crystal  symmetry  system  experiment  method  remark  result
Ag2CrO4  Pnma  on the r2SCAN structure  band gap 1.75 eV  G0W0@r²SCAN  -  calculated energy band gap 2.3 eV
LuNiSi3  Cmmm, orthorhombic  -  -  r²SCANh  -  Debye temperature θD 499 K
spinel zinc gallium oxide  -  -  bulk modulus 233 GPa (spinel)  r2SCAN meta-GGA  -  bulk elastic modulus 198 GPa
strontium hexaferrite (SrM)  -  -  smallest direct gap 1.7 eV  r²SCAN+U  -  calculated energy band gap 1.8 eV
KIn(TeO3)2  Pnma, orthorhombic  based on the r2SCAN crystal structure  -  evGW0  -  calculated direct band gap 5.26 eV
bixbyite diindium trioxide  -  -  bulk modulus 184 GPa (powder, synchrotron XRD in diamond anvil cell at room temperature)  AM05  -  bulk elastic modulus 156 GPa
NaMgF3  Pnma  -  formation enthalpy -1702 kJ/mol (powder, 298 K, precipitation calorimetry)  vdW-DF3-opt2  -  formation energy -3.4 eV/atom
LuCoC2  Amm2, orthorhombic  -  -  PBE0  -  net magnetization 0.0 μB per atom
Mn2Al3Si3O11(OH)3  P21/m, monoclinic  -  -  revPBE+D3  D3 may have made this false  lattice parameter along the a axis 8.654 angstrom; lattice parameter b 5.765 angstrom; unit-cell parameter c 9.673 angstrom; crystallographic angle β 109.01 degrees
cubic silicon diphosphide  -  -  -  DFT (PBEsol)  -  formation energy -0.2 eV/atom
BeAl6O10 (beryllium hexaaluminate)  P21/c, monoclinic  -  -  DFT-LDA  -  calculated direct band gap 5.68 eV
Cs2HgSe2  Pbam, orthorhombic  -  -  r²SCAN+rVV10  -  formation energy -1.0 eV/atom
CsCl-type thallium monobromide  -  r2SCAN+rVV10 optimized structure  smallest direct gap 3.02 eV (CsCl structure, 4.2 K, X6+ to X6-)  mBJ  -  calculated direct band gap 2.78 eV
chalcopyrite CuInS2  I-42d  -  formation enthalpy -221.7 kJ/mol  r²SCAN+D4  -  formation energy -0.6 eV/atom
NaBrO3 (sodium bromate)  P213, cubic  -  formation enthalpy -342.7 kJ/mol (single crystal)  RPBE  -  formation energy -0.5 eV/atom
LaB4 (lanthanum tetraboride)  P4/mbm, tetragonal  -  volume 11.21 Å³/atom (diffraction)  DFT-LDA  -  volume per atom 11 Å³ per atom